{"compound": "Sc3PtGa2Al3", "space_group": "P-62m", "method": "MACE-MPA-0 (machine-learned potential)", "bulk modulus [GPa]": 94}
{"compound": "TiIrO4", "space_group": "Pmn21", "method": "DFT (LDA)", "density of states within about 0.4 eV of the Fermi level [states/eV per atom]": 0.318}
{"compound": "Re4 Si2 Y1 (001)", "space_group": "P4₂/mnm, No. 136", "system": "4.1 Å thick", "method": "HSE12s", "remark": "doubtful: it includes the strain energy of another functional's geometry", "surface energy [J/m2]": 3.1}
{"compound": "Na3AuO2", "space_group": "P42/mnm", "system": "(100) surface, 4.8 Å film", "method": "SOGGA", "remark": "doubtful: it includes the strain energy of another functional's geometry", "surface energy [J/m2]": 0.5}
{"compound": "Co3 Fe2 Mn1", "space_group": "P4/mmm, No. 123", "method": "MACE-MPA-0 (machine-learned potential)", "shear modulus (Hill average) [GPa]": 101.6, "Young's modulus (Hill average) [GPa]": 261.3, "elastic constant C11 [GPa]": 292.4, "elastic constant C12 [GPa]": 156.7, "elastic constant C13 [GPa]": 162.8, "elastic constant C33 [GPa]": 279.6}
{"compound": "In1 Pd1 Ti1", "space_group": "P6̄2m, No. 189", "method": "MACE-MPA-0 (machine-learned potential)", "bulk modulus [GPa]": 112}
{"compound": "IrRhNiAl3", "space_group": "P3m1", "system": "neutral Rh vacancy, 36-atom cell, from the pure elements", "method": "SOGGA", "formation energy [eV]": 1.6}
{"compound": "Co5Ni2", "system": "(001) film, about 11 Å thick ({210} on the underlying cubic axes), with Ru for the outermost Co", "method": "DFT-PBEsol", "density of states within about 0.2 eV of the Fermi level [states/eV per atom]": 1.172, "spin polarisation near the Fermi level [%]": -30.17, "largest spin moment on one atom [μB]": 1.721}
{"compound": "cinnabar-type mercury selenide", "space_group": "P3₂21, No. 154", "system": "Ge replacing Se, 1-in-12 replacement", "method": "rev-vdW-DF2", "substitution energy [eV]": 1.5}
{"compound": "O3-nickel dioxide", "system": "two-dimensional crystal, 1 monolayer", "method": "HSE06+D3", "theoretical smallest direct gap [eV]": 3.292, "hole mass (harmonic mean over directions) [m_e]": 1.566}
{"compound": "Pt1 S1 Se3 Zr1", "system": "In replacing Zr in a sheet, 1-in-6 replacement", "method": "DFT (r2SCAN)", "theoretical widest gap near the Fermi level [eV]": 0.893, "theoretical gap between filled and empty levels [eV]": 0.000}
{"compound": "Ti3Cu", "space_group": "P4/mmm", "system": "(110) surface, 4.0 Å film", "method": "DFT (LDA)", "theoretical band gap [eV]": 0.0}
{"compound": "vanadium(III) chloride", "space_group": "C2/m, No. 12", "measured": "VCl3 (R-3): volume = 22.62 Å³/atom (diffraction)", "method": "rVV10", "volume [Å³/atom]": 22}
{"compound": "Al1 Co2 Si1", "space_group": "Fm3̄m, No. 225", "method": "DFT-PBEsol", "lowest optical phonon at the zone centre (negative if imaginary) [cm⁻¹]": 237.1}
{"compound": "As2 Ba1 O8 Ti1", "space_group": "P3̄, No. 147", "system": "N replacing O (4-fold site), 1-in-24 replacement", "method": "r²SCAN+rVV10", "substitution energy [eV]": 5.3}
{"compound": "Ir1 Ru1 Sc1 Ta1", "space_group": "F4̄3m, No. 216", "system": "Mo replacing Ta, 1-in-8 replacement", "method": "DFT-PBEsol", "density of states within about 0.4 eV of the Fermi level [states/eV per atom]": 0.838}